Volume: theory against experiment

Fe(H2PO2)3 (R-3)
- calculated, r2SCAN+rVV10: 10.14 Å³/atom
- measured: 11.06 Å³/atom (293 K, diffraction)

RbEuO2 (R-3m)
- calculated, r2SCAN: 17.97 Å³/atom
- calculated, r2SCAN+rVV10: 17.69 Å³/atom
- calculated, MACE-MPA-0 (machine-learned potential): 18.47 Å³/atom
- calculated, PBE: 18.42 Å³/atom
- calculated, MS-PBEl: 18.49 Å³/atom
- calculated, PBEsol: 17.55 Å³/atom
- measured: 17.98 Å³/atom (diffraction)

K2SiO3 (P21/c)
- calculated, r2SCAN: 16.69 Å³/atom
- calculated, HSEsol: 16.37 Å³/atom
- calculated, PBEsol: 16.62 Å³/atom
- calculated, rVV10: 16.78 Å³/atom
- calculated, LDA: 15.66 Å³/atom
- calculated, rev-vdW-DF2: 16.72 Å³/atom
- calculated, MACE-MPA-0 (a learned potential that was trained on PBE), at its own relaxed structure and not DFT's: 17.79 Å³/atom
- calculated, vdW-DF3-opt2: 16.55 Å³/atom
- measured: 16.80 Å³/atom (diffraction)

AgScP2S6 (P-31c)
- calculated, PBE: 25.22 Å³/atom
- calculated, PET-MAD-S 1.6+D3(BJ) (machine-learned potential): 21.05 Å³/atom
- calculated, PET-OMAD-S+D3(BJ) (machine-learned potential): 19.15 Å³/atom
- calculated, r2SCAN: 22.43 Å³/atom
- calculated, r2SCAN+rVV10: 21.24 Å³/atom
- calculated, LDA: 19.68 Å³/atom
- calculated, HSE06+D3: 20.2 Å³/atom
- calculated, r2SCAN+D3(BJ): 21.02 Å³/atom
- measured: 21.28 Å³/atom (diffraction)

UB4 (P4/mbm)
- calculated, LDA: 9.35 Å³/atom
- calculated, PBE: 9.74 Å³/atom
- calculated, PBEsol: 9.51 Å³/atom
- calculated, r2SCAN: 10.1 Å³/atom
- calculated, PBE0: 10.09 Å³/atom
- calculated, PET-OMat (a learned potential that was trained on PBE), at its own relaxed structure and not DFT's: 9.75 Å³/atom
- calculated, HSE06: 10.09 Å³/atom
- calculated, r2SCAN0: 10.28 Å³/atom
- measured: 9.96 Å³/atom (diffraction)

Na7In3Se8 (P-1)
- calculated, r2SCAN+rVV10: 25.78 Å³/atom
- measured: 26.41 Å³/atom (diffraction)

SrGaSn (P63/mmc)
- calculated, rev-vdW-DF2: 28.24 Å³/atom
- calculated, vdW-DF-C09: 27.82 Å³/atom
- calculated, PBE: 29.06 Å³/atom
- calculated, r2SCAN+rVV10: 27.94 Å³/atom
- calculated, MACE-MPA-0 (machine-learned potential): 28.44 Å³/atom
- calculated, PBEsol: 27.45 Å³/atom
- calculated, r2SCAN: 28.42 Å³/atom
- measured: 27.91 Å³/atom (diffraction)

ErCoGa (Pnma)
- calculated, PBE: 17.26 Å³/atom
- calculated, r2SCAN: 17.51 Å³/atom
- calculated, PBEsol: 16.61 Å³/atom
- calculated, r2SCAN+rVV10: 17.25 Å³/atom
- measured: 17.64 Å³/atom (diffraction)

Pb2In2Si2O9 (Pna21)
- calculated, r2SCAN: 14.34 Å³/atom
- measured: 14.01 Å³/atom (diffraction)

Th3Si2 (P4/mbm)
- calculated, PBE: 25.59 Å³/atom
- calculated, LDA: 24.29 Å³/atom
- calculated, r2SCAN: 25.72 Å³/atom
- calculated, r2SCAN+SOC: 25.67 Å³/atom
- calculated, PBEsol: 24.71 Å³/atom
- calculated, BEEF-vdW: 25.69 Å³/atom
- calculated, HSE06: 25.63 Å³/atom
- calculated, PBE0: 25.61 Å³/atom
- measured: 25.50 Å³/atom (diffraction)

4H-Ag (P63/mmc)
- calculated, vdW-DF-cx: 17.01 Å³/atom
- calculated, PBE: 17.84 Å³/atom
- calculated, LDA: 16.07 Å³/atom
- calculated, PET-MAD-S 1.6 (machine-learned potential): 17.46 Å³/atom
- calculated, mBEEF: 17.49 Å³/atom
- calculated, EAM (force field): 17.1 Å³/atom
- calculated, PBEsol: 16.67 Å³/atom
- calculated, r2SCAN: 17.31 Å³/atom
- measured: 18.04 Å³/atom (diffraction)

C11H10N2 (P-1)
- calculated, r2SCAN+rVV10: 9.24 Å³/atom
- measured: 9.81 Å³/atom (150 K, diffraction)

PuNi3-type ThFe3
- calculated, the RPA on the volume (on r2SCAN's orbitals): 16.72 Å³/atom
- calculated, r2SCAN: 16.37 Å³/atom
- measured: 16.27 Å³/atom (diffraction)

C12H16Br2N2Na2O7S2 (C2)
- calculated, r2SCAN+rVV10: 10.96 Å³/atom
- measured: 11.92 Å³/atom (293 K, diffraction)

alpha-TiNI (Pmmn)
- calculated, r2SCAN: 21.67 Å³/atom
- calculated, PBE+D3(BJ): 20.43 Å³/atom
- calculated, optB86b-vdW: 20.8 Å³/atom
- calculated, HSE06+D3: 19.67 Å³/atom
- calculated, vdW-DF3-opt2: 20.65 Å³/atom
- calculated, PET-MAD-S 1.6+D3(BJ) (machine-learned potential): 20.44 Å³/atom
- calculated, r2SCAN+D3: 20.78 Å³/atom
- calculated, LDA: 19.95 Å³/atom
- measured: 20.68 Å³/atom (diffraction)

LaCuGa3 (I4mm)
- calculated, MACE-MPA-0 (machine-learned potential): 19.59 Å³/atom
- calculated, WC: 18.78 Å³/atom
- calculated, r2SCAN: 19.06 Å³/atom
- calculated, PBEsol: 18.55 Å³/atom
- calculated, LDA: 18.21 Å³/atom
- calculated, PBE: 19.55 Å³/atom
- measured: 19.17 Å³/atom (293 K, diffraction)